Crystal  Symmetry  Case  Functional  Remark  Result  experimental value
Pb3S2Te  No. 2  V_Pb^{0} center (next to 3 S and 3 Te), 24-atom supercell  HSE06  -  calculated widest gap near the Fermi level 1.154 eV; calculated gap between filled and empty levels 0.000 eV  -
Ga3BN3P  No. 156  -  LDA  -  calculated widest gap near the Fermi level 0.430 eV; calculated gap between filled and empty levels 0.430 eV  -
MgV2O6  No. 12  P_O center (5-fold site), sublattice concentration 1/36  PBEsol  -  calculated widest gap near the Fermi level 1.127 eV; calculated gap between filled and empty levels 0.046 eV  -
Rb2TiCl4Br2  No. 139  S_Cl center, sublattice concentration 1/16  HSE06  -  calculated widest gap near the Fermi level 2.062 eV; calculated gap between filled and empty levels 2.062 eV; net spin moment of the cell 1 μB; largest spin moment on one atom 0.567 μB  -
Rb4MnBr6  No. 167  V_Rb^{0} center (6-fold site), 44-atom supercell  HSE06+SOC  -  calculated widest gap near the Fermi level 4.181 eV; calculated gap between filled and empty levels 0.098 eV; net spin moment of the cell 19.03 μB; largest spin moment on one atom 4.567 μB; largest orbital moment on one atom, in size 0.010 μB  -
Na2TaBiO6  R3  Mo substituting for Ta, 14.3% Mo  TASK  -  calculated widest gap near the Fermi level 1.662 eV; calculated gap between filled and empty levels 0.000 eV  -
YCuSnS3  Ama2  Co substituting for Cu, 1 in 6  HSE06  -  calculated widest gap near the Fermi level 1.620 eV; calculated gap between filled and empty levels 1.620 eV; net spin moment of the cell 2 μB; largest spin moment on one atom 1.868 μB  -
Sc2GaAl5N8  No. 8  V_Al^{0} center (site 3 of 4), 32-atom supercell  revPBE0  doubtful  calculated widest gap near the Fermi level 2.213 eV  -
BaPdI4O12  No. 1  -  HSE12s  -  calculated widest gap near the Fermi level 4.439 eV; calculated gap between filled and empty levels 4.439 eV  band gap = 1.97 eV (UV-vis diffuse reflectance)
MgZn2Se2Te  P3m1  -  PBEsol  -  calculated widest gap near the Fermi level 0.347 eV; calculated gap between filled and empty levels 0.347 eV  -
InGa4AsSb4  Cm  neutral As-on-Ga antisite (site 4 of 4), 30-atom cell  HISS  doubtful: the k-points may have missed a band edge, or a crossing of bands  calculated widest gap near the Fermi level 1.202 eV; calculated gap between filled and empty levels 1.202 eV  -
Zn2SnSiP4  No. 82  Ge_Si center, sublattice concentration 1/5  HSE06  -  calculated widest gap near the Fermi level 1.959 eV; calculated gap between filled and empty levels 1.959 eV  -
In5Al3P7As  No. 160  As_P^{0} center (site 2 of 7), 64-atom supercell  HSE06  -  calculated widest gap near the Fermi level 1.463 eV; calculated gap between filled and empty levels 1.463 eV  -
Ga3P2As  P63mc  In substituting for Ga (next to 1 As and 3 P), 1 in 24  HSE06  -  calculated widest gap near the Fermi level 1.763 eV; calculated gap between filled and empty levels 1.763 eV  -
LaAgGeTe3  No. 11  -  HSE06  -  calculated widest gap near the Fermi level 1.468 eV; calculated gap between filled and empty levels 1.468 eV  -
HMnOCl  No. 36  Zn_Mn center, sublattice concentration 1/8  HSE06  -  calculated widest gap near the Fermi level 4.202 eV; calculated gap between filled and empty levels 4.202 eV; net spin moment of the cell 5 μB; largest spin moment on one atom 4.442 μB  -